According to r²SCAN, V2Ta Laves phase [Fd-3m, No. 227] has a shear modulus of a randomly oriented polycrystal of 31.7 GPa, an effective isotropic Young modulus Y of 90.5 GPa, a c11 of 266 GPa, a c12 of 177 GPa, a c13 of 177 GPa and a c33 of 266 GPa. As measured, V2Ta (Fd-3m) has a shear modulus of 47.8 GPa (10 K, resonant ultrasound spectroscopy). As measured, V2Ta (alloy, Im-3m) has a Young's modulus of 143.8 GPa (295 K, resonant ultrasound spectroscopy).

According to revPBE+D3, La3Se4 [I-43d] has a longitudinal sound speed of 4.14 km s⁻¹, a vT of 2.22 km s⁻¹ and a Debye temperature θD of 251 K. Measurements on it find a Debye temperature of 195 K (calorimetric).

According to HSE, yttrium gallium garnet (Ga5Y3O12) (using the r²SCAN-relaxed structure) has a computed band gap of 5.35 eV. As measured, Ga5Y3O12 (Ia-3d) has a band gap of 6.6 eV (garnet, 298 K).

According to HSEsol, rutile PbO2 has a computed band gap of 0.31 eV. As measured, it has an optical gap of 1.7 eV (β).

At the r²SCANh level, RbTiO(PO4) [Pna21] shows a bulk modulus B0 of 92 GPa.

According to DD-r²SCANH with spin-orbit coupling, rhombohedral SrNa2GeS4 [R3c, No. 161] (using the r²SCAN-relaxed structure) has a computed direct band gap of 4.77 eV. In experiments on it, the band gap is 3.8 eV (powder, optical absorption edge).

According to r²SCAN, monoclinic AuAgTe4 [P2/c, No. 13] has a bulk modulus B0 of 31 GPa. Experimentally, it has a bulk modulus of 41.1 GPa (low-pressure monoclinic P2/c, single crystal, 300 K, high-pressure XRD).

At the HSE level, antifluorite Mg2Ge [Fm-3m, No. 225] shows a shear modulus of a randomly oriented polycrystal of 47.6 GPa, an effective isotropic Young modulus Y of 111 GPa, a Poisson coefficient ν in the isotropic approximation of 0.161, a c11 of 120 GPa, a c12 of 21.8 GPa and a c13 of 21.8 GPa. In the lab, Mg2Ge (Fm-3m) shows a shear modulus of 46.8 GPa (Voigt average from measured stiffnesses), a C11 of 117.9 GPa and a C12 of 23 GPa (single crystal, 298 K, adiabatic).

At the revPBE level, claudetite (As2O3) [P21/c] (remark: it relaxed far from the starting structure) shows a lattice parameter along the a axis of 4.796 angstrom, a b of 17.613 angstrom, a c of 7.539 angstrom and a unit cell parameter beta of 126.68 °. As measured, it has a = 4.546, b = 13.001 Å (X-ray diffraction, on the paper's own axes).

According to rVV10, EuCd2P2 [P-3m1] has a V/N of 23.6 Å3/atom.

According to HSE, InPS4 [I-4] has a computed direct band gap of 3.68 eV. As measured, it has a band gap of 3.44 eV.

At the PET-OMATPES (a learned potential that was trained on r²SCAN), at its own relaxed structure and not DFT's level, CdCl2-type NiCl2 shows a V/N of 20.8 Å3/atom. Experimentally, NiCl2 (R-3m) has a volume of 20.31 Å³/atom (diffraction).

According to r²SCANh, α-AlCe3 has a local spin moment on Ce of 1.24 μ_B.

At the HSEsol level, monoclinic Ti5Sr2Ba3O15 [C2/m, No. 12] (remark: of the electrons alone, at long wavelengths) shows a refraction index of 2.31 and a birefringence of 0.00286. Experiment gives Ba0.6Sr0.4TiO3 (alloy, Pm-3m) a refractive index of 2.25 (film, at 800 nm, Mn-doped).

According to r²SCAN0, AlSrLiF6 (LiSAF) has a lattice parameter along the a axis of 5.034 angstrom and a c of 10.254 angstrom. When AlSrLiF6 (P-31c) is measured, a = 5.084, c = 10.21 Å (LiCaAlF6 type).

According to PBE0, rhombohedral BiAgP2Se6 [R-3, No. 148] (cell and ions relaxed in r2SCAN+rVV10) has a computed direct band gap of 2.68 eV. In experiments on BiAgP2Se6 (R-3), the smallest direct gap is 1.67 eV (at 20 K, by thermoreflectance, on a thin flake).

According to r²SCAN0, stibnite Sb2S3 has a bulk modulus B0 of 20 GPa. In experiments on Sb2S3 (Pnma), the bulk modulus is 27.2 GPa (300 K, synchrotron powder XRD).

At the BEEF-vdW level, m-GaTe shows a V/N of 34.4 Å3/atom. Experiment gives it a volume of 29.94 Å³/atom (diffraction).

According to vdW-DF2, hexagonal P4O10 has a computed direct band gap of 5.14 eV.

According to SCAN, face-centered cubic Pd has a lattice parameter along the a axis of 3.899 angstrom. When it is measured, a = 3.87 Å (fcc).

According to optB86b-vdW, orthorhombic NbCuCs2Se4 [Fddd, No. 70] has a V/N of 32.8 Å3/atom. Experiment gives NbCuCs2Se4 (Fddd) a volume of 33.39 Å³/atom (293 K, diffraction).

According to vdW-DF3-opt2, Ti5Si3 [P63/mcm] has a V/N of 15.2 Å3/atom. Measurements on Ti5Si3 (P63/mcm) find a volume of 15.57 Å³/atom (diffraction).

At the r²SCAN level, A15 IrV3 shows a cohesive energy of 5.85 eV per atom.

At the r²SCAN level, hexagonal close-packed Lu shows a Debye temperature θD of 203 K. Experiment gives it a Debye temperature of 184 K (hcp, from elastic constants).